DFT (r2SCAN) gives GdNi2B2 [I4/mmm, tetragonal] a volume per atom of 12.1 Å^3/atom.
HSE06+D3 gives CuBr2 [C2/m, monoclinic] a net magnetization of 0.00 μB/atom.
DFT (r2SCAN) predicts that Ba2OBr2 [Ibam, orthorhombic] has a net magnetization of 0.00 μB/atom.
r2SCAN+rVV10 predicts that AcBiOTe2 [R-3m] has a density ρ of 7.84 g/cm^3, an energy above the convex hull of competing phases of 79 meV/atom and an atomization energy per atom of 4.56 eV/atom.
hybrid DFT (HSE06) gives Li3VO4 [P-43m, cubic] a theoretical bandgap of 6.19 eV. Measurements on Li3VO4 (Pmn21) find an optical gap of 3.87 eV (single crystal, UV-visible transmission edge).
optB86b-vdW predicts that PdO2 [P6_3mc, hexagonal] has a volume per atom of 11.6 Å^3/atom.
hybrid DFT (HSE06) predicts that LiAc2TaO6 [P2_1/c, monoclinic] has a theoretical direct gap Eg^dir of 5.80 eV, a density ρ of 9.08 g/cm^3 and an energy above the convex hull of competing phases of -16 meV/atom.
DFT (PBE) predicts that K2FeF5 [C2/m, monoclinic] has a volume per atom of 15.9 Å^3/atom. Experimentally, it has a volume of 15.10 Å³/atom (296 K, diffraction).